Compound; Space group; System; experiment; Functional; Remark; Result
Al₃PtLa₂; R3̄m, rhombohedral; P = 0.5 GPa; -; DFT (r2SCAN); without LO-TO splitting; top zone-centre optical mode 311 cm-1
cubic SiAs₂; -; -; volume = 18.21 Å³/atom (diffraction); PET-OMAD-S (machine-learned potential); -; volume 18.3 Å³ per atom
ZnMo₄C₂P; P6̄m2, hexagonal; -; -; optB86b-vdW; -; volume 12.9 Å³ per atom
ZnSnS₂; R3̄m, rhombohedral; -; -; rSCAN; -; average DOS within approximately ±0.2 eV of the Fermi level 0.059 states/eV per atom
AlGaSb₂; R3m, rhombohedral; -; -; PET-OMAD-S (machine-learned potential); -; bulk modulus K 48 GPa
LiNO₃; R3̄c, rhombohedral; -; -; GW (G0W0@HSE06); -; calculated bandgap 7.83 eV
RuB; P-6m2; -2% biaxial strain in the (10-10) plane; -; DFT (r2SCAN); without LO-TO splitting; top zone-centre optical mode 579 cm-1
PtMoVTi; F4̄3m, cubic; -; -; DFT (r2SCAN); -; volume 14.7 Å³ per atom
Pb₃SO₄I₂; Amm2, orthorhombic; -; -; DFT-PBEsol; -; "wavenumber of the lowest-lying optical phonon at the Brillouin zone centre (negative if imaginary) -114.9 cm-1; mean high-frequency relative permittivity 7.395; directionally averaged long-wavelength refractive index 2.719"
Ca2NiN2; I4/mmm; -; -; AK13; -; net magnetization 0.00 μ_B/atom
CdHe₂HfF₆; Fm3̄m, cubic; -; -; hybrid DFT (HSE06); doubtful; directional harmonic mean hole mass ⟨1/m_h*⟩⁻¹ 0.953 m_e
ZrRuAuZn; Pmmm; on the lattice of ZrRuRhZn; -; HISS; -; calculated bandgap 0.00 eV
Cu₂Hf₃; I4/mmm, tetragonal; P = 4 GPa; -; hybrid DFT (HSE06); -; volume 17.7 Å³ per atom
Zn₃SSe₂; P31m, trigonal; -; -; DFT-PBEsol; -; "wavenumber of the lowest-lying optical phonon at the Brillouin zone centre (negative if imaginary) 56.46 cm-1; orientation-averaged phonon thermal conductivity at room temperature 13.90 W/(m K); κ_lat ⊥ c at room temperature 14.19 W/(m K); lattice thermal conductivity parallel to c (300 K) 13.32 W/(m K); κ_l,avg (300 K, no isotope scattering) 14.43 W/(m K)"
Ca₃SrTe₂S₂; Cmmm, orthorhombic; -1.5% biaxial strain parallel to (001); -; DFT (r2SCAN); -; calculated bandgap 2.14 eV
GaTaTiC; P3̄m1, trigonal; -1.5% biaxial strain parallel to (0001); -; DFT (r2SCAN); without LO-TO splitting; top zone-centre optical mode 697 cm-1
Zn₃Mg₃S₂Te₃Se; Cm, monoclinic; -; -; DD-RSH-CAM; -; calculated bandgap 2.90 eV
Al₃Cu₂Pd; P4/mmm, tetragonal; -; -; OFR2; -; ΔH_f -0.42 eV/atom
SnAuAg; F4̄3m, cubic; -; -; WC; doubtful: it includes the strain energy of another functional's geometry; ΔH_f -0.08 eV/atom
Sn₃TiS₃Se₅; P3m1, trigonal; +1.6% strain along the [11̄00] axis, no transverse cell relaxation; -; rVV10; -; wavenumber of the lowest-lying optical phonon at the Brillouin zone centre (negative if imaginary) -53.78 cm-1
NbLuSe₄; C2/c, monoclinic; -; -; DFT-PBEsol; -; ΔH_f -1.04 eV/atom
V₂RbCsN₄; F4̄3m, cubic; +2% uniaxial strain parallel to [110]; -; DFT (r2SCAN); -; calculated bandgap 0.73 eV
TaNO; I4₁md, tetragonal; under biaxial strain of -4.5% in the (001) plane, other dimensions fixed; -; MS0; -; "E_strain 113.9 meV/atom; average of the two in-plane principal stresses (tension taken as positive) -32.74 GPa"
La₂OS₂; P4/nmm, tetragonal; -; -; DFT (r2SCAN); -; directional harmonic mean hole mass ⟨1/m_h*⟩⁻¹ 1.190 m_e
BiAgO₂; P2₁/m, monoclinic; -; -; mBEEF; -; volume 18.8 Å³ per atom
Ga₂S₂Te; I4₁md, tetragonal; -; -; DFT-PBEsol; -; ΔH_f -0.57 eV/atom
PtNb; P4/mmm, tetragonal; -; -; DFT-PBEsol; -; bulk modulus K 259 GPa
AlGaCdZnCa; C2, monoclinic; -; -; r2SCAN+D3(BJ)-ATM; -; average DOS within approximately ±0.4 eV of the Fermi level 0.309 states/eV per atom
post-perovskite SnCaO₃; -; -; -; r2SCAN+rVV10; doubtful: it includes the strain energy of another functional's geometry; energy difference ΔE with respect to the R3̄ phase 4.84 meV/atom
MgHgZn3S5; R3m; -; -; DFT (LDA); -; ΔH_f -0.88 eV/atom
Na₄H₂ClBr; P2/m, monoclinic; P = 6 GPa; -; hybrid DFT (HSE06); -; "lattice constant a 6.200 Å; cell length b 3.604 Å; lattice constant c 6.234 Å; ρ 2.648 g/cm^3; average distance from each atom to its closest neighbor 2.461 Å; average distance from the Na site to its 6 nearest neighbors 2.550 Å"
Bi₂ScSbS₆; P1, triclinic; -; -; r2SCAN+SOC; doubtful: it includes the strain energy of another functional's geometry; excess enthalpy over a mechanical mixture of R3̄ ScBi₃S₆ and R3̄ ScSb₃S₆ 0.936 meV/atom